Computed values

[rMS-RPBEl] InAl5P4Bi2 (P3m1, no. 156): energy of formation = -0.25 eV/atom
[MS1] Sr2CuO3 (Immm), +2% uniaxial strain along [001]: calculated band gap = 0.00 eV; vs measured: unstrained Sr2CuO3 (single-chain cuprate, Immm): band gap = 1.5 eV
[SOGGA] ZnInGaTe4 (I-4): mean electron mass = 0.39 m_e
[TM] Ca2Rh (I4/mmm, no. 139): volume = 26.1 Å³/atom
[DFT (PBEsol)] Ni2CuGa3 (P-3m1, no. 164): lowest optical phonon at the zone centre (negative if imaginary) = 85.66 cm⁻¹
[PET-MAD-S 1.6+D3(BJ) (machine-learned potential)] KLi3TiS4 (P-43m): longitudinal speed of sound in a polycrystal = 4.511 km/s, transverse speed of sound in a polycrystal = 1.953 km/s, elastic Debye temperature = 225.5 K
[HSE06 hybrid DFT] V2Al3 (P4/m, no. 83), on the lattice of Ti2Al3: density of states within about 0.2 eV of the Fermi level = 0.468 states/eV per atom
[DFT-LDA] Hf2N2Se (P63/mmc, no. 194): energy of formation = -1.90 eV/atom
[r2SCAN meta-GGA] SrAgSn (Imm2): volume = 27.3 Å³/atom
[MS-PBEl] Heusler ScCu2In, +1% biaxial strain in the (001) plane: volume = 16.3 Å³/atom; vs measured: unstrained ScCu2In (Fm-3m): volume = 16.09 Å³/atom (diffraction)
[r2SCAN meta-GGA] Y2ZrN3 (I4/mmm): bulk modulus = 194 GPa
[r2SCAN meta-GGA] BaScAgS2Se (Cmcm, no. 63), at 3 GPa: static permittivity = 21.8
[SOGGA] HfAlSi (Fdd2): density of states within about 0.2 eV of the Fermi level = 0.721 states/eV per atom
[DFT-LDA] Ta2RuCu (Cmmm, no. 65): volume = 14.8 Å³/atom
[HSE06 hybrid DFT] Ti6O (P-31m, no. 162), +3.6% uniaxial strain along [0001], other dimensions held (remark: without LO-TO splitting): top optical phonon = 473 cm-1
[DFT (PBEsol)] BaPdCdGa (R3m, no. 160): lowest optical phonon at the zone centre (negative if imaginary) = 64.78 cm⁻¹